crystal & symmetry & case & theory & remark & result & measured \\
\hline
Al3W2Mo & P2/m & - & PET-OMat-S (machine-learned potential) & without LO-TO splitting & highest-frequency Γ mode without LO–TO splitting 366 1/cm & - \\
Ca2Al2O5 & Fmmm & - & HSE & - & computed band-gap energy 5.19 eV & - \\
YInSe2 & R3m & - & GGA-PBEsol & - & VRH shear modulus G 21.14 GPa; E_Hill 54.17 GPa; elastic constant C11 66.28 GPa; elastic constant C12 23.92 GPa; elastic constant C13 27.80 GPa & - \\
ordered Si0.5Sn0.5 & Imm2 & P = 2 GPa & LC-ωPBE & - & computed lowest direct band-gap energy E_dir 4.722 eV & - \\
Ti3Te & Pm-3n & - & r²SCAN & - & a 5.186 Å; mass density 6.457 g/cc; mean NN distance 2.670 Å & - \\
Li2HgSnSeTe3 & Cm & - & DD-r2SCANH & - & computed lowest direct band-gap energy E_dir 1.467 eV & - \\
CaInAlCl6 & P312 & - & PET-MAD-S 1.6 (machine-learned potential) & - & enthalpy of formation -1.91 eV/atom & - \\
CaRuO4 & I4_1/a & - & GGA-PBEsol & - & volume per atom 12.7 Å³ per atom & - \\
Ir2Cu5 & C2/m & - & r²SCAN & - & lowest zone-center optical phonon frequency (negative if imaginary) 98.33 1/cm & - \\
LaAuZnP2 & P3m1 & fixed LaAuZnAs2 cell & GGA-PBEsol & - & density of states within about 0.2 eV of the Fermi energy 0.058 states/eV per atom & - \\
LaYRhGe & Amm2 & - & r²SCAN & - & volume per atom 24.0 Å³ per atom & - \\
In4AsPSb2 & I-4 & - & MACE-MPA-0 (machine-learned potential) & - & volume per atom 31.7 Å³ per atom & - \\
SrSiAs2 & I-42d & - & r²SCAN & - & electron effective mass 0.39 m_e & - \\
Gd3CuO6 & P-1 & - & SevenNet-l3i5+D3(BJ) (machine-learned potential) & - & incompressibility 130 GPa & - \\
Mg2OS & Pmmn & P = 6 GPa & HSE & - & computed lowest direct band-gap energy E_dir 4.320 eV & - \\
Co2Si & Fm-3m & +2% biaxial (001) strain at constant perpendicular cell length & r²SCAN & - & density of states within about 0.2 eV of the Fermi energy 1.272 states/eV per atom; mean Fermi velocity ⟨v_F⟩ 2.844 10⁵ m/s; DOS spin polarization near E_F -68.32 %; largest on-site spin moment 0.656 μB; strain energy 11.18 meV/atom; average in-plane stress (tensile positive) 7.284 GPa & - \\
MgGa2Te4 & I-4 & - & revPBE0 & - & computed band-gap energy 2.97 eV & - \\
HfSi4C5 & Cm & fixed GeSi4C5 cell & GGA-PBEsol & doubtful: a control may not isolate what it is meant to, or may not be quite as described & lowest zone-center optical phonon frequency (negative if imaginary) -340.7 1/cm & - \\
Tl3TaS4 & I-43m & - & GGA-PBEsol & - & a 7.594 Å; mass density 6.995 g/cc; mean NN distance 2.584 Å & a = 7.67 Å (diffraction) \\
InSbSe3 & P2_1/m & - & rVV10 & - & enthalpy of formation -0.36 eV/atom & - \\
HfZrCo2Zn & Imm2 & +2.25% strain along [010], no Poisson relaxation & MACE-MPA-0 (machine-learned potential) & - & strain energy 5.381 meV/atom; σ_uniaxial (tensile > 0) 4.743 GPa & - \\
InAl5As3P3 & P3m1 & biaxially strained by -2% in the (0001) plane & GFN1-xTB (tight binding) & without LO-TO splitting & highest-frequency Γ mode without LO–TO splitting 436 1/cm & - \\
Ba2SSe & R-3m & - & PET-OMat-S (machine-learned potential) & - & lattice thermal conductivity (κ_xx + κ_yy + κ_zz)/3 at 300 K 3.462 W/mK; in-plane (⊥ c) lattice thermal conductivity at 300 K 3.253 W/mK; κ_L,c(300 K) 3.880 W/mK; average lattice thermal conductivity of the isotopically pure crystal at 300 K 3.491 W/mK & - \\
ordered In0.5Al0.5As0.5Sb0.5 & P-4m2 & - & SCAN & doubtful: it includes the strain energy of another functional's geometry & enthalpy of formation -0.28 eV/atom & - \\
TiSn3Te4S4 & P2/m & - & r2SCAN+rVV10 & - & density of states within about 0.4 eV of the Fermi energy 0.256 states/eV per atom; largest normal-mode wavenumber at the simulation cell's Brillouin-zone center 297.1 1/cm & - \\
ordered Ba0.5Sr0.5Ru2P2 & Cmmm & - & r²SCAN & - & enthalpy of formation -1.06 eV/atom & - \\
ordered LiSrP0.5As0.5 & P-6m2 & - & DFT-LDA & - & volume per atom 21.6 Å³ per atom & - \\
Ga4PAs3 & Pm & - & GGA-PBEsol & - & enthalpy of formation -0.32 eV/atom & - \\
Sr2LaFe2RuO9 & P-3m1 & - & r²SCAN & - & volume per atom 11.9 Å³ per atom & - \\
Rb3AuI2 & I4/mmm & - & r2SCAN+D3(BJ) & doubtful & harmonic average of the effective mass of holes over crystal directions 1.934 m_e & - \\
MgCd2S2Te & P3m1 & - & GGA-PBEsol & - & lowest zone-center optical phonon frequency (negative if imaginary) 31.68 1/cm & - \\
TiCuAl4 & P3m1 & - & EAM (force field) & - & incompressibility 78 GPa & - \\